Calculated properties

| crystal | symmetry | case | method | remark | bulk modulus [GPa] | expt. |
|---|---|---|---|---|---|---|
| LuTlPI | R3m | - | PBE+D3(BJ) | - | 25 | - |
| ordered Sn$_{0.5}$Ge$_{0.5}$Se$_{0.5}$Te$_{0.5}$ | Pmm2 | - | PBEsol | - | 43 | - |
| rock-salt germanium(II) selenide | Fm$\bar{3}$m | - | PBEsol | - | 68 | GeSe (Pnma): bulk modulus 37.9 GPa |
| WVO$_{4}$ | Cmmm | - | PET-OMat-S (machine-learned potential) | doubtful: it relaxed to a cell whose proportions differ from the given one's by over 8% | 211 | - |
| ReSSe | R3m | - | r2SCAN+rVV10 | - | 32 | - |
| Si2CSn | Pmm2 | - | PBE | - | 95 | - |
| WS3 | Pm-3m | - | PET-MAD-S 1.6 (machine-learned potential) | - | 121 | - |
| zinc germanium diarsenide | R3m | - | SevenNet-0 (machine-learned potential) | - | 51 | - |
| La2ScAlO6 | P4/mmm | - | PBEsol | - | 189 | - |
| YTiO$_{3}$ | Pm$\bar{3}$m | - | MACE-MPA-0 (machine-learned potential) | - | 214 | YTiO3 (orthorhombic perovskite (GdFeO3 type), Pnma): bulk modulus 163 GPa (295 K, synchrotron powder XRD in diamond-anvil cell) |
| 4H-ZnS | P63mc | started as P63mc (form 2) | PBEsol | - | 79 | ZnS (zincblende, F-43m): bulk modulus 75 GPa |
| MoCo2 | P63/mmc | - | PET-OMat-S (machine-learned potential) | - | 198 | - |
| TaNbC2 | Pmm2 | - | MACE-MPA-0 (machine-learned potential) | - | 316 | - |
| SrZrO3 | Pm-3m | at 12 GPa | PBE | - | 203 | SrZrO3 (Pnma) at ambient pressure: bulk modulus 157 GPa (powder, quoted from McKnight et al. and Knight and Bull) |
| Cd$_{5}$Sn | R32 | - | PET-OMat-S (machine-learned potential) | - | 42 | - |
| face-centered cubic nickel | - | - | r2SCAN | - | 216 | bulk modulus 177.3 GPa (soft) |